When FeCoNi (I4mm) is calculated with MACE-MPA-0 (machine-learned potential), the compression modulus is 173 GPa. In experiments on FeCoNi (alloy, Fm-3m), the bulk modulus is 177 GPa (from single-crystal sound velocities).
We ran PET-OMat-S+D3(BJ) (machine-learned potential) on AuAlSe2 (Pccm) and found that its compression modulus is 26 GPa.
When Ba$_{2}$Sr$_{4}$ZrO$_{8}$ (I4/mmm) is calculated with rigid-ion Morse (force field), the compression modulus is 64 GPa.
We ran PET-MAD-S 1.6 (machine-learned potential) on PtPd2Zn (Pmmm) and found that its compression modulus is 174 GPa.
We ran r2SCAN on TiRhSi (Pnma) and found that its compression modulus is 202 GPa.
When HfTaW$_{4}$C$_{4}$ (P2/m) is calculated with PBEsol, the compression modulus is 327 GPa.
When Mn2CdZnO4 (I-42m) is calculated with r2SCAN (remark: not the ground state), the compression modulus is 126 GPa.
We ran MACE-MPA-0 (machine-learned potential) on PtZn$_{3}$ (P$\bar{6}$m2) and found that its compression modulus is 92 GPa.
When Ru3CuAl4 (P4/mmm) is calculated with PBEsol, the compression modulus is 195 GPa.
We ran r2SCAN on Rb3GaF6 (P-1) and found that its compression modulus is 39 GPa.
When Te$_{4}$Sb$_{3}$AsI$_{4}$ (Cm) is calculated with SevenNet-l3i5+D3(BJ) (machine-learned potential), the compression modulus is 20 GPa.
We ran MACE-MPA-0 (machine-learned potential) on BaSrSb$_{2}$As$_{2}$ (Pm) and found that its compression modulus is 33 GPa.
We ran GFN1-xTB (tight binding) on HfSi5C6 (R3) and found that its compression modulus is 179 GPa.
When Ni$_{2}$AuCu$_{3}$ (P4/mmm) is calculated with HSE06, the compression modulus is 155 GPa.
When Tl$_{2}$SbBi (I$\bar{4}$2d) is calculated with PET-MAD-S 1.6 (machine-learned potential), the compression modulus is 37 GPa.
When Mg$_{4}$Zn$_{2}$GeO$_{8}$ (I4/mmm) is calculated with rigid-ion Morse (force field), the compression modulus is 151 GPa.
When Nb$_{6}$BiSb (Pm$\bar{3}$) is calculated with PBEsol, the compression modulus is 182 GPa.
When ZnInAl (P4/nmm) is calculated with PET-OMAD-S (machine-learned potential), the compression modulus is 60 GPa.
We ran PBEsol on VNi2Zn (P4/mmm) and found that its compression modulus is 197 GPa.
When InAlBP$_{3}$ (Cm) is calculated with PET-MAD-S 1.6 (machine-learned potential), the compression modulus is 92 GPa.
When NaAg4Br5 (I4/mmm) is calculated with PBEsol, the compression modulus is 44 GPa.
When Rh$_{3}$Zn$_{2}$Sb (P$\bar{3}$m1) is calculated with HSE06, the compression modulus is 190 GPa.
We ran SevenNet-l3i5 (machine-learned potential) on RuNiCuAl$_{2}$ (I4mm) and found that its compression modulus is 174 GPa.
We ran MACE-MPA-0 (machine-learned potential) on MgScRu (P$\bar{6}$2m) and found that its compression modulus is 103 GPa.
We ran r2SCAN on Y$_{3}$PS$_{2}$ (Immm) and found that its compression modulus is 95 GPa.
When LaTi2Ni (P4/mmm) is calculated with PBEsol, the compression modulus is 82 GPa.
We ran PBEsol on AgCu$_{2}$SbTe$_{4}$ (I$\bar{4}$2m) and found that its compression modulus is 54 GPa.
We ran PET-OMAD-S (machine-learned potential) on Heusler ZrCu$_{2}$In (at 6 GPa) and found that its compression modulus is 148 GPa.
We ran SevenNet-0 (machine-learned potential) on TiNbMo (Imma) and found that its compression modulus is 182 GPa.
We ran rVV10 on ZrPt$_{2}$S$_{2}$Se$_{4}$ (P3m1) and found that its compression modulus is 46 GPa.
We ran SevenNet-0 (machine-learned potential) on SrLaAg$_{2}$Si$_{2}$ (P$\bar{3}$m1) and found that its compression modulus is 51 GPa.
We ran r2SCAN on CdAlAsS (R3m) and found that its compression modulus is 68 GPa.